cubic perovskite EuH3Li | DFT (r2SCAN) | modulus of elasticity in shear 53 GPa | modulus of elasticity 116 GPa
Ag2InMg (space group Fm-3m) | DFT (r2SCAN) | modulus of elasticity in shear 26 GPa | modulus of elasticity 70 GPa
Li2CaTa2O7 (space group I4/mmm) | r2SCAN+rVV10 | modulus of elasticity in shear 86 GPa | modulus of elasticity 208 GPa
CaCu5-type LaNi5 (space group P6/mmm) | DFT (r2SCAN) | modulus of elasticity in shear 62.3 GPa | modulus of elasticity 164 GPa [lab value: shear modulus = 55.5 GPa (single crystal), Young's modulus = 162.8 GPa (0 K, resonant ultrasound)]
KIn2 (space group Imma) | DFT (r2SCAN) | modulus of elasticity in shear 12 GPa | modulus of elasticity 32 GPa
F4HoNa (space group P3) | r2SCAN+rVV10 | modulus of elasticity in shear 50 GPa | modulus of elasticity 127 GPa
MnCuZn2Sb2 (space group P-4m2) | DFT (r2SCAN) | modulus of elasticity in shear 36 GPa | modulus of elasticity 92 GPa
Bi2Mg2NaTl (space group P4mm) | r2SCAN+rVV10 | modulus of elasticity in shear 9 GPa | modulus of elasticity 25 GPa
ScPtBe (space group P63/mmc), no spin | DFT (r2SCAN) | modulus of elasticity in shear 31 GPa | modulus of elasticity 86 GPa
Ba2GeO6Pb (space group Fm-3m), ISPIN = 1 | DFT-PBE | modulus of elasticity in shear 75 GPa | modulus of elasticity 184 GPa
V4Mo3Cr2Sn (space group Cm) | DFT-PBE | modulus of elasticity in shear 80 GPa | modulus of elasticity 211 GPa
LaFe2Ge2 (space group I4/mmm) | DFT (r2SCAN) | modulus of elasticity in shear 46 GPa | modulus of elasticity 120 GPa
B4Ni3 (space group Immm) | DFT-PBE | modulus of elasticity in shear 77 GPa | modulus of elasticity 210 GPa
Nb3B2H3 (space group Pmmn) | DFT (r2SCAN) | modulus of elasticity in shear 115 GPa | modulus of elasticity 296 GPa
As2KPt2Y (space group P6_3/mmc), ISPIN = 1 | DFT (r2SCAN) | modulus of elasticity in shear 27 GPa | modulus of elasticity 71 GPa
N2NaPa (space group I4_1/amd), ISPIN = 1 | DFT (r2SCAN) | modulus of elasticity in shear 58 GPa | modulus of elasticity 154 GPa